Formula & Space group & Method & Remark & Result & experiment \\
\hline
Li$_{2}$MoO$_{3}$(TeO$_{3}$) & R3, no. 146 & HSE06 & - & computed minimum vertical gap between the valence and conduction bands 3.66 eV & - \\
AlSbF6 & R-3 & r2SCAN & - & computed minimum vertical gap between the valence and conduction bands 5.12 eV & - \\
Hg$_{3}$Nb$_{2}$O$_{2}$F$_{8}$ & Cm, no. 8 & HSE06 & - & computed minimum vertical gap between the valence and conduction bands 2.16 eV & - \\
Cs2AlBS4 & C2 & r2SCAN+rVV10 & - & computed minimum vertical gap between the valence and conduction bands 4.01 eV & - \\
half-Heusler yttrium palladium bismuthide & - & r2SCAN & - & computed minimum vertical gap between the valence and conduction bands 0.18 eV & band gap = 0.1 eV (4.6 K, scanning tunnelling spectroscopy) \\
LiTe$_{2}$Cl$_{3}$ & C2/m, no. 12 & HSE06 & - & computed minimum vertical gap between the valence and conduction bands 1.33 eV & - \\
Li$_{2}$ThN$_{2}$ & P-3m1, no. 164 & HSE06 & - & computed minimum vertical gap between the valence and conduction bands 3.44 eV; theoretical density 7.08 g/cm3; energy above the convex hull of competing phases -116 meV per atom & Li2ThN2 (P-3): density = 6.98 g/cm³ (X-ray density) \\
TlAgSe & P4/nmm, no. 129 & HSE06 & - & computed minimum vertical gap between the valence and conduction bands 1.31 eV & - \\
RuOsSi2 & P21 & HSE06 & - & computed minimum vertical gap between the valence and conduction bands 0.92 eV & - \\
mercury titanate & R-3c, no. 167 & HSE06 & - & computed minimum vertical gap between the valence and conduction bands 2.79 eV & - \\
Cs$_{2}$CaTa$_{2}$O$_{7}$ & R-3m, no. 166 & HSE06 & - & computed minimum vertical gap between the valence and conduction bands 5.37 eV; theoretical density 4.67 g/cm3; energy above the convex hull of competing phases 86 meV per atom & - \\
M'-fergusonite holmium tantalate & - & r2SCAN & 4f levels left out & computed minimum vertical gap between the valence and conduction bands 4.98 eV & - \\